Relaxed structures from a DFT study of interstitial Mo in Sb2Se3 (Pnma)

They can include metastable forms and reference structures, such as a clean host or a free molecule. Learned potentials proposed many of the starting structures, and made any amorphous part.

A periodic cell (MoSb24Se36, charge +4, atomic moments summing to 1.7 μB), relaxed in r2SCAN+rVV10:
61
Lattice="0 0 -11.609 0 -11.9659 0 -12.0115 0 0" pbc="T T T"
Sb -4.326 -5.026 -11.28
Sb -4.334 -9.073 -11.17
Sb -4.368 -0.988 -11.159
Se -10.289 -9.176 -10.876
Se -10.489 -5.001 -10.908
Se -10.321 -0.845 -10.912
Mo -8.593 -10.995 -10.281
Se -6.759 -5.039 -10.262
Se -6.791 -9.099 -10.063
Se -6.801 -0.946 -10.023
Se -3.587 -7.062 -9.462
Sb -11.601 -3.014 -9.459
Se -3.601 -2.995 -9.46
Sb -11.754 -10.979 -9.396
Se -3.424 -11.005 -9.378
Sb -11.632 -6.927 -9.418
Se -9.413 -7.005 -8.011
Se -9.413 -2.963 -8.01
Se -9.531 -10.984 -7.92
Sb -5.68 -6.971 -7.75
Sb -5.571 -10.975 -7.735
Sb -5.691 -3.034 -7.746
Se -0.537 -4.989 -7.502
Se -0.604 -8.952 -7.267
Se -0.605 -1.01 -7.267
Se -4.424 -4.997 -6.49
Se -4.422 -8.903 -6.423
Se -4.426 -1.071 -6.439
Sb -10.185 -4.976 -6.298
Sb -10.288 -8.812 -6.054
Sb -10.29 -1.138 -6.06
Sb -1.705 -10.934 -5.394
Se -7.457 -11.044 -5.322
Sb -1.775 -6.914 -5.259
Se -7.526 -6.971 -5.228
Se -7.531 -3.131 -5.221
Sb -1.794 -2.976 -5.233
Se -11.373 -10.961 -4.286
Se -11.336 -6.903 -4.343
Se -11.354 -3.051 -4.336
Sb -6.279 -9.002 -4.001
Sb -6.269 -1.087 -4.007
Sb -6.32 -5.045 -3.807
Se -2.469 -8.928 -3.557
Se -2.468 -4.966 -3.457
Se -2.492 -0.991 -3.542
Se -8.631 -8.935 -2.572
Se -8.628 -1.139 -2.571
Se -8.569 -5.041 -2.276
Sb -0.314 -8.925 -2.008
Sb -0.32 -0.942 -2.004
Se -5.363 -11.018 -1.765
Sb -0.289 -4.93 -1.733
Se -5.423 -7.083 -1.524
Se -5.419 -2.982 -1.513
Sb -7.85 -11.023 -1.269
Se -1.471 -10.908 -0.65
Sb -7.793 -7.003 -0.483
Se -1.482 -6.974 -0.546
Sb -7.802 -3.091 -0.495
Se -1.486 -2.881 -0.542

A periodic cell (MoSb24Se36, charge +2, atomic moments summing to 1.8 μB), relaxed in r2SCAN+rVV10:
61
Lattice="0 0 -11.609 0 -11.9659 0 -12.0115 0 0" pbc="T T T"
Sb -4.282 -4.97 -11.231
Sb -4.316 -9.002 -11.136
Sb -4.338 -0.936 -11.145
Se -10.356 -9.199 -10.914
Se -10.416 -5.008 -10.917
Se -10.305 -0.837 -10.879
Mo -8.438 -10.964 -10.201
Se -6.726 -4.998 -10.244
Se -6.773 -0.985 -10.023
Se -6.753 -9.01 -9.915
Sb -11.81 -11.009 -9.569
Sb -11.528 -6.996 -9.512
Sb -11.565 -3.011 -9.503
Se -3.559 -7.009 -9.409
Se -3.564 -2.962 -9.416
Se -3.466 -10.964 -9.348
Se -9.402 -6.998 -7.963
Se -9.419 -2.993 -7.961
Se -9.629 -10.961 -7.93
Sb -5.642 -10.919 -7.758
Sb -5.676 -6.933 -7.728
Sb -5.663 -2.999 -7.714
Se -0.563 -4.988 -7.353
Se -0.605 -8.929 -7.214
Se -0.618 -1.03 -7.215
Se -4.434 -8.882 -6.413
Se -4.389 -4.95 -6.442
Se -4.437 -1.017 -6.426
Sb -10.219 -4.988 -6.216
Sb -10.271 -8.867 -6.061
Sb -10.278 -1.106 -6.086
Sb -1.704 -10.934 -5.379
Se -7.465 -11.02 -5.272
Sb -1.743 -6.908 -5.319
Sb -1.747 -2.988 -5.295
Se -7.503 -6.968 -5.183
Se -7.499 -3.087 -5.185
Se -11.374 -10.964 -4.261
Se -11.366 -6.943 -4.252
Se -11.349 -3.024 -4.275
Sb -6.263 -8.99 -3.957
Sb -6.242 -1.052 -3.974
Sb -6.286 -5.018 -3.781
Se -2.492 -8.932 -3.555
Se -2.479 -4.963 -3.455
Se -2.482 -0.993 -3.54
Se -8.598 -8.94 -2.506
Se -8.58 -1.074 -2.507
Se -8.53 -5.019 -2.272
Sb -0.361 -8.942 -2.001
Sb -0.342 -0.958 -1.977
Sb -0.336 -4.948 -1.821
Se -5.304 -10.975 -1.7
Se -5.389 -7.029 -1.51
Se -5.389 -2.966 -1.501
Sb -7.804 -10.982 -1.137
Se -1.527 -10.931 -0.607
Sb -7.754 -6.964 -0.451
Se -1.474 -6.983 -0.524
Sb -7.784 -3.058 -0.487
Se -1.471 -2.904 -0.512

A periodic cell (MoSb24Se36), relaxed in r2SCAN+rVV10 with forces of up to 0.15 eV/Å left:
61
Lattice="0 0 -11.609 0 -11.9659 0 -12.0115 0 0" pbc="T T T"
Sb -3.855 -9.121 -11.3
Sb -3.797 -0.815 -11.254
Sb -4.247 -4.97 -11.181
Mo -5.996 -11.001 -11.131
Se -10.451 -5.013 -10.978
Se -10.574 -8.957 -10.928
Se -10.566 -1.068 -10.92
Se -6.649 -4.997 -10.141
Se -6.907 -9.055 -9.97
Se -6.904 -0.949 -9.915
Sb -11.749 -10.991 -9.568
Sb -11.721 -6.947 -9.597
Sb -11.731 -3.07 -9.617
Se -3.552 -7.079 -9.428
Se -3.549 -2.904 -9.408
Se -3.449 -10.949 -9.279
Se -9.517 -10.971 -8.062
Se -9.516 -6.966 -8.057
Se -9.539 -3.024 -8.057
Sb -5.669 -7.003 -7.775
Sb -5.697 -2.915 -7.822
Sb -5.744 -10.936 -7.52
Se -0.642 -8.955 -7.291
Se -0.642 -1.003 -7.298
Se -0.651 -4.968 -7.217
Se -4.446 -4.984 -6.505
Se -4.437 -8.932 -6.369
Se -4.45 -0.993 -6.402
Sb -10.266 -8.979 -6.27
Sb -10.262 -1.016 -6.275
Sb -10.24 -5.002 -6.227
Sb -1.714 -10.933 -5.318
Sb -1.734 -6.919 -5.315
Sb -1.722 -2.991 -5.342
Se -7.531 -6.973 -5.166
Se -7.546 -3.049 -5.16
Se -7.493 -11.012 -5.15
Se -11.331 -10.96 -4.318
Se -11.341 -6.996 -4.311
Se -11.341 -2.966 -4.312
Sb -6.287 -5.01 -3.935
Sb -6.313 -9.025 -3.722
Sb -6.291 -1.019 -3.731
Se -2.453 -8.942 -3.525
Se -2.459 -4.961 -3.517
Se -2.455 -0.986 -3.537
Se -8.595 -8.959 -2.335
Se -8.578 -1.054 -2.34
Se -8.43 -4.991 -2.206
Sb -0.264 -8.891 -1.971
Sb -0.224 -4.957 -1.98
Sb -0.265 -1.004 -1.999
Se -5.136 -10.985 -1.884
Se -5.305 -7.092 -1.448
Se -5.293 -2.895 -1.422
Se -1.49 -2.99 -0.662
Sb -8.515 -11.006 -0.601
Se -1.445 -10.926 -0.623
Se -1.476 -6.898 -0.643
Sb -7.693 -7.011 -0.435
Sb -7.687 -3.011 -0.418

A periodic cell (MoSb24Se36, atomic moments summing to 1.6 μB), relaxed in r2SCAN+rVV10 with forces of up to 0.15 eV/Å left:
61
Lattice="0 0 -11.609 0 -11.9659 0 -12.0115 0 0" pbc="T T T"
Sb -3.889 -8.982 -11.313
Sb -3.825 -0.982 -11.266
Sb -4.259 -4.974 -11.174
Mo -5.904 -11.031 -11.05
Se -10.462 -5.014 -10.993
Se -10.542 -8.965 -10.934
Se -10.55 -1.054 -10.931
Se -6.654 -4.999 -10.14
Se -6.838 -8.957 -10.043
Se -6.903 -1.045 -9.945
Sb -11.738 -10.987 -9.591
Sb -11.706 -6.948 -9.602
Sb -11.712 -3.064 -9.612
Se -3.545 -10.956 -9.363
Se -3.496 -7.038 -9.402
Se -3.508 -2.942 -9.381
Se -9.524 -10.964 -8.052
Se -9.517 -6.969 -8.059
Se -9.528 -3.025 -8.061
Sb -5.668 -7.011 -7.786
Sb -5.708 -2.916 -7.813
Sb -5.778 -10.936 -7.511
Se -0.628 -8.951 -7.289
Se -0.628 -1.005 -7.298
Se -0.655 -4.971 -7.21
Se -4.447 -4.981 -6.513
Se -4.442 -8.935 -6.376
Se -4.453 -0.976 -6.416
Sb -10.255 -8.972 -6.261
Sb -10.247 -1.02 -6.273
Sb -10.246 -5.002 -6.207
Sb -1.725 -2.99 -5.357
Sb -1.714 -10.934 -5.33
Sb -1.739 -6.925 -5.332
Se -7.535 -6.994 -5.192
Se -7.544 -3.036 -5.204
Se -7.469 -11.017 -5.133
Se -11.333 -10.967 -4.325
Se -11.352 -6.971 -4.296
Se -11.351 -2.981 -4.305
Sb -6.341 -5.014 -3.937
Sb -6.297 -8.994 -3.702
Sb -6.28 -1.046 -3.717
Se -2.454 -8.954 -3.523
Se -2.471 -4.96 -3.532
Se -2.453 -0.973 -3.536
Se -8.571 -8.972 -2.295
Se -8.471 -4.982 -2.257
Se -8.559 -1.035 -2.313
Sb -0.27 -8.911 -1.974
Sb -0.247 -4.96 -2.013
Sb -0.278 -0.975 -1.984
Se -5.165 -10.984 -1.815
Se -5.325 -7.045 -1.458
Se -5.312 -2.93 -1.43
Se -1.479 -2.957 -0.655
Se -1.476 -10.911 -0.6
Se -1.472 -6.928 -0.644
Sb -8.431 -11.006 -0.518
Sb -7.727 -7.001 -0.425
Sb -7.72 -3.016 -0.423

A periodic cell (MoSb24Se36, charge -2, atomic moments summing to 1.7 μB), relaxed in r2SCAN+rVV10 with forces of up to 0.12 eV/Å left:
61
Lattice="0 0 -11.609 0 -11.9659 0 -12.0115 0 0" pbc="T T T"
Sb -3.862 -9.065 -11.387
Sb -3.773 -0.958 -11.318
Mo -5.785 -11.044 -11.122
Sb -4.25 -5.034 -11.145
Se -10.476 -5.007 -10.986
Se -10.597 -8.943 -10.939
Se -10.565 -1.077 -10.928
Se -6.648 -4.992 -10.121
Se -6.953 -9.077 -9.91
Se -6.924 -0.887 -9.655
Sb -11.774 -10.997 -9.59
Sb -11.772 -6.938 -9.617
Sb -11.768 -3.071 -9.636
Se -3.476 -10.958 -9.353
Se -3.542 -7.08 -9.418
Se -3.53 -2.909 -9.403
Se -9.581 -10.964 -8.06
Se -9.561 -6.965 -8.086
Se -9.566 -3.031 -8.092
Sb -5.723 -2.814 -7.864
Sb -5.764 -10.932 -7.704
Sb -5.655 -7.001 -7.697
Se -0.656 -8.967 -7.313
Se -0.65 -0.989 -7.312
Se -0.67 -4.965 -7.246
Se -4.445 -4.979 -6.475
Se -4.479 -0.947 -6.409
Sb -10.287 -8.966 -6.264
Se -4.432 -8.904 -6.343
Sb -10.266 -1.039 -6.294
Sb -10.246 -5.015 -6.243
Sb -1.726 -2.993 -5.362
Sb -1.729 -10.926 -5.311
Sb -1.762 -6.908 -5.348
Se -7.504 -10.999 -5.163
Se -7.603 -6.935 -5.176
Se -7.595 -3.043 -5.205
Se -11.343 -6.989 -4.36
Se -11.337 -10.954 -4.323
Se -11.338 -2.973 -4.344
Sb -6.361 -4.985 -3.961
Sb -6.309 -9.052 -3.7
Sb -6.311 -0.998 -3.733
Se -2.432 -8.923 -3.53
Se -2.421 -4.954 -3.525
Se -2.427 -0.992 -3.544
Se -8.564 -1.032 -2.291
Se -8.54 -9 -2.219
Se -8.44 -4.977 -2.16
Se -5.095 -10.971 -1.962
Sb -0.242 -8.876 -1.955
Sb -0.17 -4.963 -1.984
Sb -0.234 -1.003 -1.982
Se -5.264 -2.921 -1.453
Se -5.319 -7.088 -1.39
Se -1.45 -10.922 -0.663
Se -1.481 -6.861 -0.665
Se -1.461 -3.013 -0.688
Sb -8.362 -11.032 -0.45
Sb -7.661 -3.033 -0.447
Sb -7.668 -7.111 -0.258

A periodic cell (MoSb24Se36, charge -4), relaxed in r2SCAN+rVV10 with forces of up to 0.15 eV/Å left:
61
Lattice="0 0 -11.609 0 -11.9659 0 -12.0115 0 0" pbc="T T T"
Sb -3.821 -9.115 -11.353
Sb -3.745 -0.917 -11.361
Mo -5.641 -11.079 -11.117
Sb -4.269 -5.069 -11.098
Se -10.524 -5.002 -11.005
Se -10.621 -8.939 -10.944
Se -10.576 -1.088 -10.942
Se -6.634 -4.965 -10.035
Se -6.964 -9.115 -9.884
Sb -11.847 -3.074 -9.677
Sb -11.803 -11.008 -9.619
Sb -11.831 -6.945 -9.645
Se -6.867 -0.82 -9.517
Se -3.558 -7.142 -9.382
Se -3.489 -2.867 -9.402
Se -3.465 -10.946 -9.27
Se -9.613 -3.011 -8.167
Se -9.606 -10.96 -8.098
Se -9.601 -6.959 -8.14
Sb -5.656 -2.794 -7.883
Sb -5.715 -10.947 -7.669
Sb -5.671 -7.025 -7.626
Se -0.677 -8.971 -7.343
Se -0.686 -4.965 -7.287
Se -0.671 -0.98 -7.331
Se -4.436 -5.013 -6.418
Sb -10.303 -8.954 -6.287
Sb -10.196 -5.015 -6.28
Sb -10.265 -1.048 -6.347
Se -4.462 -0.921 -6.33
Se -4.425 -8.85 -6.178
Sb -1.799 -6.912 -5.389
Sb -1.721 -3.022 -5.408
Sb -1.748 -10.93 -5.309
Se -7.718 -6.834 -5.288
Se -7.665 -3.02 -5.339
Se -7.523 -10.981 -5.103
Se -11.338 -6.984 -4.421
Se -11.329 -2.976 -4.395
Se -11.336 -10.938 -4.337
Sb -6.473 -4.933 -4.041
Sb -6.322 -0.988 -3.681
Sb -6.337 -9.061 -3.631
Se -2.419 -4.961 -3.556
Se -2.394 -1.004 -3.56
Se -2.412 -8.911 -3.523
Se -8.558 -1.031 -2.26
Se -8.488 -4.937 -2.164
Se -8.509 -9.033 -2.086
Se -5.116 -10.985 -2.024
Sb -0.202 -8.853 -1.997
Sb -0.165 -4.964 -2.004
Sb -0.189 -0.999 -2.01
Se -5.236 -2.978 -1.504
Se -5.316 -7.088 -1.295
Se -1.416 -10.921 -0.737
Se -1.505 -6.855 -0.707
Se -1.475 -3.001 -0.747
Sb -7.641 -3.035 -0.517
Sb -8.185 -11.092 -0.278
Sb -7.652 -7.216 -0.14

A periodic cell (MoSb24Se36, charge +6), relaxed in r2SCAN+rVV10 with forces of up to 0.14 eV/Å left:
61
Lattice="0 0 -11.609 0 -11.9659 0 -12.0115 0 0" pbc="T T T"
Sb -4.319 -4.974 -11.209
Sb -4.302 -9.015 -11.139
Sb -4.339 -0.956 -11.124
Se -10.256 -9.252 -10.892
Se -10.494 -4.994 -10.878
Se -10.268 -0.764 -10.9
Se -6.765 -5.009 -10.222
Se -6.859 -9.07 -10.079
Mo -8.464 -10.972 -9.979
Sb -0.034 -10.976 -10.048
Se -6.875 -0.924 -10.029
Se -3.597 -7.034 -9.406
Sb -11.598 -6.935 -9.396
Sb -11.555 -3.005 -9.425
Se -3.623 -2.949 -9.402
Se -3.533 -10.964 -9.344
Se -9.373 -7.021 -7.99
Se -9.362 -2.944 -7.985
Se -9.418 -10.975 -7.878
Sb -5.694 -6.964 -7.696
Sb -5.713 -3.012 -7.666
Sb -5.63 -10.954 -7.506
Se -0.488 -4.982 -7.511
Se -0.558 -8.945 -7.237
Se -0.566 -1.007 -7.216
Se -4.444 -4.987 -6.445
Se -4.406 -1.049 -6.369
Se -4.407 -8.877 -6.343
Sb -10.097 -4.975 -6.346
Sb -10.297 -8.784 -5.989
Sb -10.3 -1.149 -5.975
Sb -1.659 -10.941 -5.455
Sb -1.74 -6.954 -5.297
Sb -1.73 -2.952 -5.302
Se -7.437 -11.014 -5.212
Se -7.52 -6.946 -5.157
Se -7.522 -3.09 -5.152
Se -11.341 -10.959 -4.275
Se -11.308 -6.893 -4.301
Se -11.314 -3.051 -4.284
Sb -6.251 -8.952 -3.891
Sb -6.233 -1.073 -3.898
Sb -6.27 -5.022 -3.791
Se -2.444 -8.941 -3.571
Se -2.455 -0.995 -3.574
Se -2.431 -4.976 -3.499
Se -8.622 -8.926 -2.484
Se -8.604 -1.09 -2.5
Se -8.558 -5.007 -2.276
Sb -0.285 -8.859 -2.079
Sb -0.288 -1.04 -2.086
Se -5.354 -10.988 -1.7
Sb -0.344 -4.948 -1.735
Se -5.405 -7.043 -1.503
Se -5.408 -2.953 -1.471
Sb -7.835 -10.998 -1.134
Se -1.515 -10.921 -0.728
Se -1.489 -7.009 -0.531
Sb -7.781 -6.945 -0.5
Sb -7.797 -3.095 -0.489
Se -1.491 -2.873 -0.541

A periodic cell (MoSb24Se36, charge -3, atomic moments summing to 0.9 μB), relaxed in r2SCAN+rVV10 with forces of up to 0.12 eV/Å left:
61
Lattice="0 0 -11.609 0 -11.9659 0 -12.0115 0 0" pbc="T T T"
Sb -3.842 -9.08 -11.409
Sb -3.672 -0.899 -11.304
Mo -5.652 -11.075 -11.14
Sb -4.258 -5.041 -11.121
Se -10.503 -5.018 -10.989
Se -10.631 -8.933 -10.943
Se -10.565 -1.084 -10.927
Se -6.643 -4.981 -10.087
Se -6.966 -9.121 -9.92
Sb -11.796 -11.009 -9.609
Sb -11.829 -6.943 -9.629
Sb -11.797 -3.078 -9.65
Se -6.888 -0.853 -9.577
Se -3.561 -7.102 -9.412
Se -3.507 -2.904 -9.382
Se -3.469 -10.951 -9.321
Se -9.603 -10.962 -8.085
Se -9.596 -6.978 -8.123
Se -9.577 -3.03 -8.123
Sb -5.686 -2.801 -7.891
Sb -5.759 -10.952 -7.709
Sb -5.663 -7.005 -7.637
Se -0.682 -8.975 -7.321
Se -0.683 -4.961 -7.274
Se -0.658 -0.991 -7.321
Se -4.441 -5.019 -6.412
Se -4.492 -0.941 -6.364
Sb -10.302 -8.969 -6.282
Se -4.43 -8.901 -6.292
Sb -10.231 -5.041 -6.264
Sb -10.267 -1.051 -6.319
Sb -1.785 -6.9 -5.375
Sb -1.726 -2.999 -5.377
Sb -1.744 -10.927 -5.303
Se -7.678 -6.844 -5.254
Se -7.553 -10.995 -5.154
Se -7.617 -3 -5.224
Se -11.344 -6.988 -4.395
Se -11.329 -2.978 -4.38
Se -11.343 -10.949 -4.327
Sb -6.41 -4.971 -3.991
Sb -6.353 -0.985 -3.733
Sb -6.352 -9.104 -3.642
Se -2.422 -8.91 -3.535
Se -2.419 -4.952 -3.537
Se -2.407 -1.008 -3.54
Se -8.471 -4.968 -2.165
Se -8.568 -1.009 -2.244
Se -8.532 -9.024 -2.131
Se -5.053 -10.936 -2.015
Sb -0.219 -8.85 -1.98
Sb -0.166 -4.96 -1.991
Sb -0.195 -1.006 -1.997
Se -5.256 -2.933 -1.488
Se -5.318 -7.091 -1.354
Se -1.413 -10.921 -0.719
Se -1.505 -6.849 -0.695
Se -1.461 -3.009 -0.709
Sb -7.65 -3.043 -0.498
Sb -8.239 -11.034 -0.314
Sb -7.645 -7.15 -0.183

A periodic cell (MoSb24Se36, charge -1, atomic moments summing to 2.3 μB), relaxed in r2SCAN+rVV10 with forces of up to 0.12 eV/Å left:
61
Lattice="0 0 -11.609 0 -11.9659 0 -12.0115 0 0" pbc="T T T"
Sb -3.859 -8.959 -11.34
Sb -3.763 -1.006 -11.297
Mo -5.727 -11.034 -11.146
Sb -4.245 -4.98 -11.146
Se -10.475 -5.015 -10.994
Se -10.569 -8.956 -10.94
Se -10.568 -1.067 -10.936
Se -6.637 -4.994 -10.108
Se -6.87 -9.037 -9.954
Se -6.91 -0.947 -9.83
Sb -11.766 -10.994 -9.606
Sb -11.744 -6.947 -9.617
Sb -11.752 -3.069 -9.635
Se -3.525 -10.958 -9.363
Se -3.515 -7.055 -9.391
Se -3.515 -2.918 -9.371
Se -9.555 -10.967 -8.07
Se -9.548 -6.969 -8.078
Se -9.563 -3.029 -8.083
Sb -5.732 -2.864 -7.825
Sb -5.683 -7.005 -7.748
Sb -5.776 -10.935 -7.625
Se -0.653 -8.96 -7.302
Se -0.647 -1.005 -7.312
Se -0.674 -4.97 -7.236
Se -4.461 -4.966 -6.513
Se -4.462 -8.928 -6.365
Se -4.484 -0.966 -6.401
Sb -10.277 -8.977 -6.279
Sb -10.264 -1.024 -6.296
Sb -10.256 -5.007 -6.229
Sb -1.733 -2.998 -5.366
Sb -1.728 -10.936 -5.317
Sb -1.749 -6.924 -5.348
Se -7.591 -6.961 -5.192
Se -7.601 -3.053 -5.208
Se -7.496 -11.012 -5.142
Se -11.339 -10.965 -4.327
Se -11.352 -6.984 -4.331
Se -11.35 -2.978 -4.332
Sb -6.392 -5.002 -3.932
Sb -6.319 -9.017 -3.709
Sb -6.315 -1.034 -3.728
Se -2.441 -8.942 -3.528
Se -2.456 -4.962 -3.535
Se -2.439 -0.988 -3.537
Se -8.553 -1.032 -2.258
Se -8.55 -8.984 -2.228
Se -8.453 -4.982 -2.172
Sb -0.251 -8.896 -1.969
Sb -0.209 -4.963 -2.029
Sb -0.25 -0.987 -1.986
Se -5.122 -10.984 -1.946
Se -5.306 -7.057 -1.409
Se -5.278 -2.926 -1.412
Se -1.471 -6.898 -0.667
Se -1.469 -2.987 -0.684
Se -1.454 -10.916 -0.63
Sb -8.325 -11.01 -0.435
Sb -7.672 -2.994 -0.373
Sb -7.683 -7.061 -0.318

A periodic cell (MoSb24Se36, charge +1, atomic moments summing to 1 μB), relaxed in r2SCAN+rVV10 with forces of up to 0.12 eV/Å left:
61
Lattice="0 0 -11.609 0 -11.9659 0 -12.0115 0 0" pbc="T T T"
Sb -4.276 -4.984 -11.223
Sb -4.359 -0.935 -11.163
Sb -4.342 -9.022 -11.137
Se -10.321 -9.199 -10.925
Se -10.4 -5.015 -10.918
Se -10.297 -0.822 -10.924
Mo -8.45 -10.984 -10.247
Se -6.72 -5.007 -10.244
Se -6.768 -9.024 -9.904
Se -6.755 -0.964 -9.921
Sb -11.81 -11.002 -9.604
Sb -11.534 -7.025 -9.551
Sb -11.545 -3.004 -9.527
Se -3.456 -10.973 -9.358
Se -3.558 -7.019 -9.419
Se -3.575 -2.964 -9.429
Se -9.621 -10.976 -7.954
Se -9.425 -6.982 -7.963
Se -9.418 -2.988 -7.957
Sb -5.638 -10.926 -7.779
Sb -5.667 -6.941 -7.719
Sb -5.665 -2.984 -7.71
Se -0.595 -4.959 -7.289
Se -0.628 -8.92 -7.198
Se -0.627 -1.029 -7.202
Se -4.422 -8.883 -6.411
Se -4.374 -4.946 -6.442
Se -4.43 -1.017 -6.417
Sb -10.247 -4.98 -6.191
Sb -10.264 -8.883 -6.109
Sb -10.268 -1.085 -6.111
Sb -1.709 -10.933 -5.366
Se -7.467 -11.032 -5.281
Sb -1.737 -6.904 -5.321
Sb -1.749 -2.995 -5.293
Se -7.496 -6.966 -5.186
Se -7.494 -3.092 -5.18
Se -11.371 -10.958 -4.268
Se -11.362 -6.943 -4.256
Se -11.365 -3.008 -4.238
Sb -6.271 -9.001 -3.95
Sb -6.252 -1.048 -3.952
Sb -6.278 -5.015 -3.782
Se -2.479 -8.933 -3.535
Se -2.492 -0.98 -3.521
Se -2.497 -4.964 -3.431
Se -8.599 -8.939 -2.524
Se -8.588 -1.086 -2.514
Se -8.524 -5.004 -2.261
Sb -0.338 -8.935 -1.998
Sb -0.339 -0.95 -1.99
Sb -0.337 -4.948 -1.845
Se -5.33 -10.985 -1.703
Se -5.39 -7.046 -1.521
Se -5.373 -2.973 -1.517
Sb -7.856 -10.988 -1.099
Se -1.516 -10.907 -0.601
Sb -7.754 -6.966 -0.46
Se -1.461 -6.991 -0.516
Sb -7.755 -3.04 -0.472
Se -1.445 -2.901 -0.511

A periodic cell (MoSb24Se36, charge +3, atomic moments summing to 2.5 μB), relaxed in r2SCAN+rVV10 with forces of up to 0.10 eV/Å left:
61
Lattice="0 0 -11.609 0 -11.9659 0 -12.0115 0 0" pbc="T T T"
Sb -4.321 -5.021 -11.271
Sb -4.343 -9.051 -11.137
Sb -4.366 -0.993 -11.146
Se -10.369 -9.199 -10.912
Se -10.454 -5.002 -10.919
Se -10.384 -0.823 -10.919
Se -6.756 -5.035 -10.263
Mo -8.478 -11.009 -10.229
Se -6.785 -9.024 -10.043
Se -6.795 -1.025 -10.029
Sb -11.833 -10.977 -9.554
Sb -11.571 -6.976 -9.478
Sb -11.566 -3.007 -9.48
Se -3.473 -11.007 -9.363
Se -3.572 -7.043 -9.437
Se -3.582 -3.003 -9.444
Se -9.402 -7.005 -7.995
Se -9.401 -2.963 -7.994
Se -9.626 -10.977 -7.95
Sb -5.623 -10.971 -7.729
Sb -5.677 -6.956 -7.744
Sb -5.678 -3.038 -7.736
Se -0.532 -4.989 -7.459
Se -0.611 -8.928 -7.241
Se -0.615 -1.027 -7.233
Se -4.402 -4.993 -6.472
Se -4.435 -8.915 -6.432
Se -4.436 -1.051 -6.442
Sb -10.198 -4.979 -6.274
Sb -10.285 -8.841 -6.071
Sb -10.284 -1.109 -6.079
Sb -1.698 -10.934 -5.403
Se -7.47 -11.046 -5.304
Sb -1.749 -6.921 -5.286
Sb -1.752 -2.975 -5.28
Se -7.511 -6.985 -5.219
Se -7.514 -3.115 -5.219
Se -11.373 -10.958 -4.281
Se -11.334 -6.92 -4.318
Se -11.342 -3.035 -4.312
Sb -6.269 -9.009 -3.995
Sb -6.264 -1.084 -3.996
Sb -6.305 -5.043 -3.805
Se -2.473 -8.924 -3.565
Se -2.494 -1 -3.563
Se -2.463 -4.967 -3.467
Se -8.618 -8.958 -2.554
Se -8.617 -1.109 -2.552
Se -8.557 -5.035 -2.315
Sb -0.339 -8.931 -1.983
Sb -0.348 -0.945 -1.996
Sb -0.32 -4.934 -1.781
Se -5.317 -11.013 -1.746
Se -5.419 -7.067 -1.531
Se -5.416 -2.994 -1.522
Sb -7.798 -11.018 -1.231
Se -1.538 -10.916 -0.646
Sb -7.798 -6.993 -0.501
Se -1.488 -6.97 -0.532
Sb -7.807 -3.1 -0.51
Se -1.488 -2.89 -0.535

A periodic cell (MoSb24Se36, charge +5, atomic moments summing to 0.9 μB), relaxed in r2SCAN+rVV10 with forces of up to 0.11 eV/Å left:
61
Lattice="0 0 -11.609 0 -11.9659 0 -12.0115 0 0" pbc="T T T"
Sb -4.338 -4.995 -11.227
Sb -4.348 -9.049 -11.084
Sb -4.369 -0.964 -11.086
Se -10.279 -9.225 -10.882
Se -10.487 -4.989 -10.87
Se -10.284 -0.76 -10.902
Se -6.764 -5.017 -10.212
Sb -0.051 -10.967 -10.071
Se -6.853 -9.035 -10.061
Mo -8.518 -10.979 -9.951
Se -6.857 -0.97 -10.028
Se -3.585 -7.038 -9.407
Sb -11.595 -6.949 -9.411
Sb -11.563 -2.995 -9.426
Se -3.591 -2.976 -9.412
Se -3.463 -10.985 -9.322
Se -9.382 -7.011 -7.982
Se -9.372 -2.941 -7.981
Se -9.379 -10.98 -7.814
Sb -5.68 -6.947 -7.702
Sb -5.683 -3.004 -7.682
Sb -5.586 -10.954 -7.582
Se -0.49 -4.971 -7.487
Se -0.536 -8.939 -7.233
Se -0.542 -0.996 -7.218
Se -4.411 -8.874 -6.359
Se -4.429 -4.982 -6.443
Se -4.399 -1.046 -6.374
Sb -10.102 -4.97 -6.332
Sb -10.278 -8.776 -5.969
Sb -10.278 -1.149 -5.959
Sb -1.655 -10.933 -5.464
Se -7.42 -11.026 -5.251
Sb -1.739 -6.939 -5.313
Sb -1.731 -2.95 -5.317
Se -7.513 -6.964 -5.171
Se -7.507 -3.085 -5.178
Se -11.342 -10.951 -4.272
Se -11.313 -6.884 -4.302
Se -11.323 -3.041 -4.28
Sb -6.27 -8.973 -3.899
Sb -6.256 -1.073 -3.901
Sb -6.303 -5.029 -3.764
Se -2.448 -8.933 -3.581
Se -2.456 -0.984 -3.584
Se -2.411 -4.968 -3.502
Se -8.626 -8.947 -2.489
Se -8.613 -1.086 -2.486
Se -8.579 -5.006 -2.304
Sb -0.292 -8.852 -2.086
Sb -0.292 -1.036 -2.093
Se -5.363 -10.995 -1.691
Sb -0.314 -4.935 -1.735
Se -5.426 -7.053 -1.503
Se -5.424 -2.964 -1.473
Sb -7.836 -11.003 -1.108
Se -1.528 -10.908 -0.738
Se -1.48 -6.988 -0.544
Sb -7.813 -6.946 -0.507
Sb -7.819 -3.111 -0.482
Se -1.486 -2.873 -0.55
